tetragonal ordered CdS0.6Te0.4 (I-4m2, #119); revPBE0; computed direct gap E_g,dir: 2.085 eV
trigonal GaBNP (P3m1, #156), at 2 GPa; r2SCANh; computed direct gap E_g,dir: 1.397 eV
AgInRuH6 (P312); TASK; computed direct gap E_g,dir: 2.036 eV
cubic ZnTe, -1.2% uniaxial strain along [001]; revTPSS; computed direct gap E_g,dir: 1.506 eV; vs measured: unstrained ZnTe (F-43m): band gap = 2.39 eV (2 K)
barium monoferrite (BaFe2S4) (I4/m); HSE03; computed direct gap E_g,dir: 2.507 eV; largest atomic spin magnetic moment: 3.663 Bohr magnetons
trigonal In2AlN3 (P3m1, #156), at 15 GPa; B1WC; computed direct gap E_g,dir: 1.645 eV
herzenbergite (SnS), +3% biaxial strain in the (100) plane; evGW0@r2SCAN (remark: doubtful: the result may owe much to the strain of another method's geometry); computed direct gap E_g,dir: 1.895 eV; vs measured: unstrained SnS (orthorhombic, Pnma): smallest direct gap = 1.3 eV (approximate)
trigonal BaTa2O6 (P-31m, #162); HSE06; computed direct gap E_g,dir: 6.022 eV; vs measured: BaTa2O6 (tetragonal, P4/mbm): band gap = 3.8 eV
MgZn4O5 (I4/mmm), +0.75% biaxial strain in the (100) plane; HSE06; computed direct gap E_g,dir: 4.008 eV; vs measured: Zn0.8Mg0.2O (alloy, Fm-3m): smallest direct gap = 4.73 eV (film, abstract says band gap)
monoclinic BaSrH3Cl (C2/m, #12); HSE06; computed direct gap E_g,dir: 3.014 eV
cotunnite HfO2, -2% uniaxial strain along [010]; vdW-DF-cx; computed direct gap E_g,dir: 3.134 eV; vs measured: unstrained HfO2 (phase not stated): smallest direct gap = 5.9 eV
rhombohedral BaB2HfO6 (R-3, #148), +2% uniaxial strain along [11-20]; M05-2X; computed direct gap E_g,dir: 9.801 eV
YPO2S (P3m1); TASK; computed direct gap E_g,dir: 3.166 eV
zinc blende Si0.5Ge0.5 (F-43m, #216), +1.5% shear strain between [001] and [110]; r2SCAN; computed direct gap E_g,dir: 2.029 eV
trigonal ScGa2AlN4 (P3m1, #156), -1.5% biaxial strain in the (0001) plane; r2SCAN; computed direct gap E_g,dir: 3.001 eV
trigonal ZnS (P3m1, #156), +1.8% shear strain between [0001] and [1-100]; GW (G0W0@r2SCAN); computed direct gap E_g,dir: 3.633 eV; vs measured: ZnS (sphalerite, F-43m): band gap = 3.8 eV (p-type)